First-principles data

MoWTa [No. 107], Nb replacing W (Nb_W), 20% Nb doping | GGA-PBE | density of states within about 0.4 eV of the Fermi energy: 0.494 states/eV per atom
K2PtC2, (11-20) film, about 10 Å thick (on the ordered crystal's own axes) | DFT-LDA | electron affinity: 2.03 eV
lanthanum gallate [No. 74] | GGA-PBEsol | heat of formation: -2.77 eV atom⁻¹
SnGeSi10 [Pm] | MACE-MPA-0 (machine-learned potential) | Hill-averaged shear modulus G_H: 41.76 GPa | VRH Young's modulus: 106.7 GPa | maximum zone-centre vibrational frequency of the computational cell: 424.8 cm⁻¹ | alloy formation enthalpy from the Pm parent compounds GeSi5 and SnSi5: 4.552 meV per atom
SnZrS4 [No. 10], two-dimensional structure, 4 ML | HSE06 hybrid DFT | calculated minimum direct band gap: 1.669 eV
HfPtS2Se2 [Imm2], (110) surface, 15.8 Å film | BLYP | ionization energy: 5.36 eV
FeNi [No. 166], (10-10) surface, thickness t = 5.0 Å | DFT-LDA | density of states within about 0.2 eV of the Fermi energy: 1.110 states/eV per atom | near-E_F spin polarization: -67.94 % | largest local magnetic moment (spin contribution): 2.980 μ_B
Sn2GeSi9 [No. 157] | r2SCAN meta-GGA | effective mass of electrons: 0.29 m0
InKS2 [No. 166], (11-20) surface, thickness t = 5.8 Å | GGA-PBEsol | ionization energy: 4.58 eV
Al3Pt2 [No. 164] | GGA-PBEsol | heat of formation: -0.97 eV atom⁻¹; vs measured: formation enthalpy = -475 kJ/mol (quoted from the de Boer and Pretorius compilations)
ordered Zr0.5Ti0.5Si0.5Ge0.5 [No. 11] | revPBE | density of states within about 0.2 eV of the Fermi energy: 0.392 states/eV per atom
ordered AuZn0.25Cd0.75 [No. 166] | PET-MAD-S 1.6 (machine-learned potential) (remark: doubtful: it relaxed to a cell whose proportions differ from the given one's by over 8%) | alloy formation enthalpy from the R-3m parent compounds AuCd and AuZn: 22.80 meV per atom
3R-tungsten disulfide, two-dimensional structure, 3 ML | vdW-DF | directional harmonic mean hole mass ⟨1/m_h*⟩⁻¹: 0.867 m0
TaLaN2O [No. 69], C replacing N (C_N) (6-fold site), 6.25% C doping | WC (remark: doubtful: the moment doesn't fit the electron count, so bands are partly filled on this k-mesh) | total magnetic moment per cell: 0.778 μ_B | largest local magnetic moment (spin contribution): 0.357 μ_B
WZrC2 [No. 187], (11-20) surface, thickness t = 7.6 Å | GGA-PBE | density of states within about 0.2 eV of the Fermi energy: 0.523 states/eV per atom
SnNaP [No. 36], Ge replacing P (Ge_P), (10-10) biaxial strain ε_∥ = +1% (ordered-cell indexing), 1 of 8 sublattice sites | GGA-PBEsol (remark: doubtful: it includes the strain energy of another functional's geometry) | substitution energy E_sub: 1.14 eV
diamond (carbon), substitutional Si impurity (Si_C), sublattice concentration 1/32 | WC | substitution energy E_sub: 3.87 eV
ZnLaSbO [No. 129], (100) surface, thickness t = 8.4 Å | optB88-vdW (remark: doubtful: it includes the strain energy of another functional's geometry) | surface energy γ: 0.93 J/m²
α-LiSiNO, (100) surface, thickness t = 10.5 Å | GGA-PBEsol | calculated energy gap: 3.52 eV
ordered YSc0.5Ga0.5AlN3 [No. 5] | PET-OMat-S (machine-learned potential) | heat of formation: -1.16 eV atom⁻¹
CrReO4 [P-43m] | r2SCAN meta-GGA | lattice constant a: 4.375 Å | theoretical density: 5.991 g/cc | ⟨d_NN⟩: 1.805 Å | average distance from Cr to its 4 nearest neighbors: 2.029 Å
Zr3CN [No. 161] | DFT-LDA | density of states within about 0.4 eV of the Fermi energy: 0.620 states/eV per atom
BiCu4P3S4 [No. 6] | GGA-PBEsol | theoretical density: 5.100 g/cc | ⟨d_NN⟩: 2.216 Å | lattice constant a: 5.230 Å | cell length b: 3.758 Å | lattice constant c: 11.33 Å | lattice parameter β (conventional cell): 90.35 degrees
ordered W0.25Mo0.75Se2 [No. 25] | HSE06@PBE | calculated maximum bandgap in the neighbourhood of the Fermi energy: 1.213 eV | calculated HOMO-LUMO gap: 1.213 eV
RuMo [No. 221], (110) surface, thickness t = 8.8 Å | GGA-PBEsol (remark: doubtful: it includes the strain energy of another functional's geometry) | surface energy γ: 1.98 J/m²
Sc3InAlN5 [I4mm], (110) surface, 6.6 Å film | RPBE | electron affinity: 2.25 eV
ordered Al0.4In0.6P0.6Sb0.4 [No. 8] | PET-MAD-S 1.6 (machine-learned potential) | isotropic aggregate V_P: 4.651 km/s | polycrystalline shear wave velocity: 2.561 km/s | θ_D^el: 283.8 K
HfSc2SrGe2 [No. 107] | GGA-PBE | heat of formation: -0.39 eV atom⁻¹
rock-salt tin selenide, (110) surface, thickness t = 8.4 Å | HSE06 hybrid DFT | calculated energy gap: 1.22 eV; vs measured: bulk SnSe (orthorhombic (GeS-type, Pnma)): band gap = 0.99 eV (single crystal, 20 K, x-polarised optical absorption)
ordered AlTe0.5Se0.5 [No. 187] | PBE+D3(BJ) | V/N: 27.5 Å^3/atom
Au2Pt3Ag [No. 5] | GGA-PBEsol | density of states within about 0.4 eV of the Fermi energy: 0.797 states/eV per atom | alloy formation enthalpy from the C2/c parent compounds Ag2Au and Pt2Au: -10.24 meV per atom
chalcopyrite cadmium germanium phosphide [No. 122], (110) surface, thickness t = 4.0 Å | GGA-PBEsol | surface energy γ: 0.61 J/m²